crystal	symmetry	theory	remark	result	expt.
UAu2Ge2	I4/mmm	r2SCAN	not the ground state	formation energy -0.25 eV per atom	-
TiSe2	R3m, #160	LDA	-	volume 20.5 Å³ per atom	TiSe2 (P-3m1): volume = 21.60 Å³/atom (diffraction)